First-principles data

LDA run on Ga3Al2Sb5 [R3m], -1.5% uniaxial strain along [1-100] finished: E_strained − E_unstrained = 1.730 meV/atom, uniaxial normal stress (compression negative) = -1.324 GPa
PBEsol run on MnRu2Al [I4/mmm], -2% biaxial strain in the (001) plane finished: volume = 13 Å3/atom
PBEsol run on CrOBr, two-dimensional structure finished: a-axis lattice constant = 3.257 Å, b = 3.834 Å, mean NN distance = 2.128 Å, thickness between the outermost atoms = 5.321 Å, minimum first-shell coordination distance d_min of Br = 2.452 Å, longest Br bond length in the first coordination shell = 2.452 Å
GFN1-xTB (tight binding) run on WMoS3Se [Cm], +1.5% biaxial strain in the (100) plane (remark: doubtful: it relaxed to a cell whose proportions differ from the given one's by over 8%) finished: electron band mass = 0.74 m0
r2SCAN run on NaLaScNbO6 [C2/m], +3% uniaxial strain along [100], other dimensions held finished: E_strained − E_unstrained = 8.858 meV/atom, uniaxial normal stress (compression negative) = 7.375 GPa
AM05 run on AuHgPb8 [C222] (remark: doubtful) finished: electronic DOS g(E_F) = 0.438 states/eV per atom
PET-OMAD-S (machine-learned potential) run on Au3Cd [Pm-3m], at 12 GPa finished: lowest Γ-point phonon frequency excluding acoustic modes (imaginary reported as negative) = 93.94 cm-1
PBE run on LaTiPt2 [Fm-3m] (remark: not the ground state) finished: volume = 21 Å3/atom
PBEsol run on Mn3Sn [P63/mmc] finished: net spin moment = 1.3 μB per atom
PBE0@PBE run on Li8SiO6 [P63cm] finished: calculated minimum vertical band gap = 7.114 eV
EAM (force field) run on Fe3CoPt3Ni5 [Pmm2], -2.25% biaxial strain in the (001) plane, other dimensions held finished: E_strained − E_unstrained = 15.48 meV/atom, average in-plane stress (tensile positive) = -9.966 GPa
r2SCAN run on Pb3C2Ge [I-4m2] finished: ΔE_f = 0.7 eV/atom
rev-vdW-DF2 run on SnMgO2 [Imma] finished: calculated minimum vertical band gap = 1.999 eV
PBEsol run on Si4GeSn3 [R3m], -0.8% biaxial strain in the (0001) plane finished: volume = 25 Å3/atom
SevenNet-l3i5 (machine-learned potential) run on SnSi3O8 [P3m1] finished: volume = 20 Å3/atom
r2SCAN run on TaNbP2 [P-6m2], at 8 GPa finished: calculated bandgap = 0.0 eV
optB88-vdW run on Pt2NCl [P-4m2] finished: lowest Γ-point phonon frequency excluding acoustic modes (imaginary reported as negative) = 99.72 cm-1
PW91 run on NiAs-type NiTe, -1.5% biaxial strain in the (0001) plane finished: volume = 18 Å3/atom [observed: unstrained NiTe (P63/mmc): volume 18.45 Å³/atom (diffraction)]
MACE-MPA-0+D3(BJ) (machine-learned potential) run on aktashite (Cu6Hg3As4S12), +3% uniaxial strain along [0001], other dimensions held (remark: without LO-TO splitting) finished: highest phonon wavenumber at q = 0 (without LO–TO splitting) = 349 cm-1
LDA run on V2TaNbO8 [C2/m], +3% biaxial strain in the (100) plane finished: net spin moment = 0.3 μB per atom
LDA run on TaWS2Se2 [P3m1], +1% biaxial strain in the (0001) plane finished: electronic density of states near the Fermi level (within about 0.4 eV) = 0.342 states/eV per atom
r2SCAN run on Au3Sn3Si [Cm] finished: ΔE_f = 0.0 eV/atom
PBE run on Ga3AlN4 [Cm], -2% biaxial strain in the (010) plane finished: calculated bandgap = 2.4 eV [observed: Ga3AlN4 (alloy, P63mc): band gap 3.95 eV (film, 106 nm, 300 K, spectroscopic ellipsometry)]
PBE+D3(BJ) run on InGaSSe [P-3m1], +3.6% biaxial strain in the (0001) plane, other dimensions held finished: mean NN distance = 2.549 Å, minimum first-shell coordination distance d_min of In = 2.640 Å, longest In bond length in the first coordination shell = 2.640 Å
r2SCAN run on cubic inverse perovskite Ca3GeO finished: crystal density = 3.308 g/cm³, mean NN distance = 2.553 Å, a-axis lattice constant = 4.715 Å, avg. NN distance at the Ge site (12 neighbors) = 3.334 Å [observed: a = 4.728 Å (diffraction)]
SevenNet-l3i5+D3(BJ) (machine-learned potential) run on Cu2InAlO4 [P2/m] finished: G_VRH = 52.82 GPa, VRH Young's modulus = 142.7 GPa, Poisson's ratio (Hill) = 0.350, longitudinal sound velocity v_l (polycrystalline) = 6.273 km/s, shear sound speed (polycrystalline) = 3.011 km/s, Debye temperature from elastic constants = 442.0 K
rSCAN run on GaAl5As6 [Pmm2] finished: volume = 23 Å3/atom
PBEsol run on MgCdZn2S4 [Pm] finished: harmonic mean of the directional hole effective masses = 0.473 m0
HSE06@PBE run on Hf3Zr3N4O6 [Cm] finished: calculated bandgap = 4.2 eV
r2SCAN run on Sn2Si4C3Ge3 [P3m1] finished: electronic density of states near the Fermi level (within about 0.4 eV) = 0.154 states/eV per atom
GFN1-xTB (tight binding) run on PbSi4Ge5 [I-4m2], -2% biaxial strain in the (001) plane finished: electronic density of states near the Fermi level (within about 0.2 eV) = 0.103 states/eV per atom
PBEsol run on famatinite Cu3SbS4 [I-42m], -1% biaxial strain in the (001) plane finished: volume = 19 Å3/atom [observed: unstrained Cu3SbS4 (I-42m): volume 19.55 Å³/atom (diffraction)]